Simulation summary

PBE+U run on GdAgCu5 (R-3m) finished: magnetization M = 1.1 μB per atom
DFT (r2SCAN) run on Sn2Cr3O9 (Cc, no. 9) finished: magnetization M = 0.3 μB per atom
MS2 run on AgNi3Nb2 (R-3m, no. 166) finished: magnetization M = 0.6 μB per atom
DFT (PBEsol) run on Fe2BaS4 (P6322, no. 182), -1% uniaxial strain along [11-20] finished: magnetization M = 0.0 μB per atom
DFT (PBE) run on AlMn2Sb (P21, no. 4), on the lattice of Mn2AlAs finished: magnetization M = 0.9 μB per atom
DFT (PBEsol) run on CrNbTiN3 (P3m1, no. 156) finished: magnetization M = 0.4 μB per atom
DFT (r2SCAN) run on CoF2 (P42/mnm, no. 136), -3.6% biaxial strain in the (001) plane finished: magnetization M = 0.0 μB per atom
DFT (PBEsol) run on VTiO4 (I-4m2, no. 119), +1.5% biaxial strain in the (110) plane finished: magnetization M = 0.2 μB per atom
DFT (PBEsol) run on MnV2Si (Fm-3m, no. 225) finished: magnetization M = 0.0 μB per atom
DFT (r2SCAN) run on Mn2LiO3F (Pnma, no. 62) finished: magnetization M = 1.1 μB per atom
DFT (LDA) run on CoSrAsO2 (P4/mmm, no. 123) finished: magnetization M = 0.3 μB per atom
DFT (r2SCAN) run on NbCrF6 (I4/mmm, no. 139), +4.5% biaxial strain in the (001) plane finished: magnetization M = 0.4 μB per atom
r2SCANh run on MnTi2Ca2O8 (C2/m, no. 12), +2% biaxial strain in the (001) plane, other dimensions held finished: magnetization M = 0.2 μB per atom
DFT (r2SCAN) run on L12 Pt3Ni (Pm-3m, no. 221) finished: magnetization M = 0.5 μB per atom
DFT (r2SCAN) run on MoFePb2O6 (C2/m, no. 12) finished: magnetization M = 0.4 μB per atom
DFT (PBEsol) run on EuCd2P2 (P-3m1), at 6 GPa finished: magnetization M = 1.4 μB per atom [expt.: EuCd2P2 (trigonal CaAl2Si2-type, P-3m1) at ambient pressure: saturation moment per atom 1.38 μB (1.8 K, magnetometry)]
DFT (PBEsol) run on InMo2Zr2Te8 (Imm2, no. 44), +0.5% biaxial strain in the (001) plane finished: magnetization M = 0.0 μB per atom
DFT (LDA) run on Mo2RhPtAl4 (R-3m), at 12 GPa (remark: doubtful) finished: magnetization M = 0.0 μB per atom
DFT (PBEsol) run on Li4Fe4As3Bi (P4mm, no. 99) finished: magnetization M = 0.1 μB per atom
DFT (r2SCAN) run on Co5Pt2Cu (P3m1), +0.5% biaxial strain in the (0001) plane finished: magnetization M = 1.2 μB per atom
TPSS run on FeScLa2O6 (P4/mmm, no. 123), at 9 GPa finished: magnetization M = 0.2 μB per atom
LAK run on TaFeCaPbO6 (F-43m, no. 216), at 9 GPa finished: magnetization M = 0.2 μB per atom
r2SCAN+D4 run on fcc Er, +1.6% uniaxial strain along [001], other dimensions held finished: magnetization M = 3.0 μB per atom [expt.: unstrained Er (P63/mmc): saturation moment per atom 9.1 μB (0 K)]
PBE+D3(BJ) run on VGaS2Se2 (Pm, no. 6) finished: magnetization M = 0.0 μB per atom
DFT (LDA) run on Heusler SnCo2Ti, at 4.5 GPa finished: magnetization M = 0.4 μB per atom [expt.: SnCo2Ti (L2_1 Heusler, Fm-3m) at ambient pressure: saturation moment per atom 0.4925 μB (5 K, SQUID magnetometry)]
PBE+U run on Na2TiCr2O7 (Fmmm) finished: magnetization M = 0.3 μB per atom
DFT (PBE) run on Co3Mn (P4/mmm, no. 123) finished: magnetization M = 2.1 μB per atom [expt.: Co0.75Mn0.25 (alloy, Fm-3m): saturation moment per atom 0.5 μB (magnetisation)]
BLYP run on cubic FeBaO3, spins alternating (111) planes finished: magnetization M = 0.0 μB per atom [expt.: FeBaO3 (cubic perovskite, Pm-3m): saturation moment per atom 0.7 μB (powder, in a saturating field, magnetisation)]
DFT (PBEsol) run on Al2Pt3Co3 (Fmmm, no. 69) finished: magnetization M = 0.6 μB per atom
DFT (PBE) run on AuCo (R-3m, no. 166) finished: magnetization M = 0.9 μB per atom
DFT (PBE) run on Cu3AgCo (Imm2, no. 44) finished: magnetization M = 0.3 μB per atom
LAK run on Gd2SbO2 (I4/mmm, no. 139), on the lattice of Gd2BiO2 finished: magnetization M = 2.8 μB per atom